DFT results

compound	symmetry	functional	result	expt.
GeO3Sr	Cmcm	HSE	total magnetic moment per atom 0.00 μ_B/atom	-
CuAu-ordered Ga0.5Al0.5As	P-4m2	HSE	calculated Eg^dir 1.92 eV	-
Cr4CuFeSe8	F-43m	r²SCAN	max. atomic moment 3.52 Bohr magnetons; μ_0M_s 0.29 T; energy gain of the FM state over the most stable alternative spin configuration -79 meV per magnetic atom	-
AgF6FeRb	P4/nmm	r²SCAN+U	ρ 4.09 g/cm³; formation energy ΔEcp relative to the most competing phases 35 meV/atom	-
TiSCl	P-3m1	HSE	HSE06 band gap 1.20 eV	-
CdCl3Rb	Pnma	r²SCAN+rVV10	ρ 3.80 g/cm³; formation energy ΔEcp relative to the most competing phases -26 meV/atom; atomization energy per atom 3.05 eV per atom	-
CoO3Sc perovskite	-	GGA-PBE	total magnetic moment per atom 0.00 μ_B/atom	-
PbSeO3	R3m	GGA-PBE	calculated VBM–CBM gap 2.29 eV	PbSeO3 (P21/m): band gap = 3.17 eV
IrZr2	Pnma	r²SCAN	volume per atom 20.5 Å³ per atom	-
B16Hf6Ti7	Imm2	r²SCAN	volume per atom 10.9 Å³ per atom	-
CrN8Si4W	P-6m2	r²SCAN+rVV10	bulk modulus K 133 GPa	-
F2HgRb2	P4/nmm	r²SCAN	ρ 5.46 g/cm³; formation energy ΔEcp relative to the most competing phases 49 meV/atom; atomization energy per atom 2.99 eV per atom	-
SeO2	P42/mbc	r²SCAN+rVV10	heat of formation -0.75 eV per atom	formation enthalpy = -230.1 kJ/mol, or -0.7949 eV/atom (298 K)
F6HfHg	P-6	r²SCAN+rVV10	heat of formation -3.16 eV per atom	-
double perovskite NbO6Sr2Y	-	HSE	calculated Eg^dir 4.97 eV; ρ 5.38 g/cm³; formation energy ΔEcp relative to the most competing phases -17 meV/atom	band gap = 3.9 eV (powder, diffuse reflectance)
AlO(OH)	Pmn21	HSE	calculated VBM–CBM gap 7.88 eV	-
NiO6Pd3	Immm	r²SCAN+U	ρ 7.27 g/cm³; D(EF) 0.156 per eV per atom	-
BaC4N4Pd	P4/mmm	r²SCAN	heat of formation -0.17 eV per atom	-
H4MnNi3	Pm-3m	r²SCAN	ρ 7.31 g/cm³; formation energy ΔEcp relative to the most competing phases 63 meV/atom; atomization energy per atom 3.36 eV per atom; D(EF) 0.34 per eV per atom	-
MnO7S2	C2	r²SCAN+rVV10	ρ 3.03 g/cm³; atomization energy per atom 4.52 eV per atom	-
HfNi3Ga2	P-3m1	GGA-PBE	ρ 10.03 g/cm³; formation energy ΔEcp relative to the most competing phases 55 meV/atom; atomization energy per atom 4.77 eV per atom; D(EF) 0.37 per eV per atom	-
LiNaO3Si	Cc	HSE	calculated Eg^dir 6.53 eV; ρ 2.61 g/cm³; formation energy ΔEcp relative to the most competing phases 5 meV/atom	-
Al2MgO4 spinel	-	r²SCANh	calculated VBM–CBM gap 7.16 eV	-
CsNaO	P4/nmm	HSE	total magnetic moment per atom 0.00 μ_B/atom	-